Cd2MgTe8Zn5 (Cm) was studied in PET-OMat-S (machine-learned potential), where its shear modulus (Hill average) equals 17.79 GPa, its Young's modulus (Hill average) equals 46.31 GPa, its highest zone-centre vibration of the computed cell equals 246.1 cm⁻¹, its energy of mixing from CdZn3Te4 and CdMg3Te4 in the Pmm2 structure equals 3.188 meV/atom, its Poisson's ratio (Hill average) equals 0.302 and its longitudinal speed of sound in a polycrystal equals 3.465 km/s.
Cd2Cu4Se5Si2Te3 (Cm) was studied in DFT (PBEsol), where its energy of mixing from Cu2CdSiTe4 and Cu2CdSiSe4 in the Aem2 structure equals 12.97 meV/atom.
Within DD-RSH-CAM, bixbyite indium(III) oxide (Ia-3) is found to have a theoretical widest gap near the Fermi level of 3.708 eV and a theoretical gap between filled and empty levels of 3.708 eV. As measured, In2O3 (Ia-3) has an optical gap of 3.7 eV (roughly, the onset of strong absorption, above a weak onset, at an unstated temperature).
Al4CuIr5 (P4/mmm) was studied in DFT-LDA (remark: doubtful: it includes the strain energy of another functional's geometry), where its formation energy equals -0.77 eV/atom.
Within DFT (PBEsol), the (100) surface of In2PSb (Ima2) (10.9 Å film) is found to have a surface energy of 0.48 J/m2.
Within SOGGA, B substituting for Sn in kesterite Cu2ZnSnSe4 (I-4) (1 in 4) is found to have a substitution energy of 1.23 eV.
A neutral Pd vacancy in Co3PdN (Pm-3m) (40-atom cell) was studied in PBEsol+DMFT, where its largest lasting moment of a d shell in the paramagnet equals 1.104 μB and its largest instantaneous moment of a d shell equals 1.714 μB.
A neutral F self-interstitial (F_i) in F5PdTl2 (P4/mmm) (supercell size: 32 atoms, reference: pure elements) was studied in DFT-LDA (remark: doubtful: it includes the strain energy of another functional's geometry), where its formation energy equals -2.23 eV.